EuBi₃ (#123), under biaxial strain of -1.5% in the (001) plane by GGA-PBEsol => magnetization M 0.00 μB per atom
SrRuO3 (I4/mcm), +2.25% biaxial strain in the (001) plane by GGA-PBEsol => magnetization M 0.13 μB per atom; vs measured: unstrained SrRuO3 (orthorhombic distorted perovskite (GdFeO3 type), Pnma): saturation moment per atom = 0.28 μB (high-field magnetization)
goethite (HFeO₂) (#62), under biaxial strain of +3% in the (010) plane by WC => magnetization M 0.00 μB per atom
PdFe₂Pt₄Ni₅ (#25) by DFT-LDA => magnetization M 0.87 μB per atom
NaCoVO₄ (#63) by r²SCAN => magnetization M 0.00 μB per atom
CoAg₂ (#225) by GGA-PBEsol => magnetization M 0.60 μB per atom
CoFe₂Ni (#99) by GGA-PBEsol => magnetization M 1.83 μB per atom
CdMnTe₂ (#123) by PBE+SOC (remark: not the ground state) => magnetization M 1.20 μB per atom
Fe₃Ni₂ (#12) by GGA-PBEsol => magnetization M 1.75 μB per atom; vs measured: Fe0.6Ni0.4 (alloy, Fm-3m): saturation moment per atom = 1.673 μB (5 K, SQUID magnetometry)
Co₇Si₄ (#187), AFM stacking of FM (112̄0) layers by GGA-PBE => magnetization M 0.00 μB per atom
Pb₂TiTaO₆ (#123) by HSE (remark: doubtful) => magnetization M 0.00 μB per atom
NbCoCu (#74), under biaxial strain of +1.6% in the (001) plane by GGA-PBEsol => magnetization M 0.11 μB per atom
Fe3Co3Ni4 (P4mm), -1% uniaxial strain along [001] by GGA-PBE => magnetization M 1.55 μB per atom; vs measured: unstrained Fe3Co3Ni4 (alloy, Fm-3m): saturation moment per atom = 1.459 μB (saturation magnetisation from 60-300 K extrapolated to 0 K)
PtFe (#221), at 7.5 gigapascals by SCAN => magnetization M 1.76 μB per atom; vs measured: PtFe (L1_0, P4/mmm) at ambient pressure: saturation moment per atom = 1.7 μB (approximate value, magnetometry)
HgV₂O₄ (#88) by r²SCAN => magnetization M 0.57 μB per atom
AuFeO₂ (#12) by DFT-LDA => magnetization M 0.00 μB per atom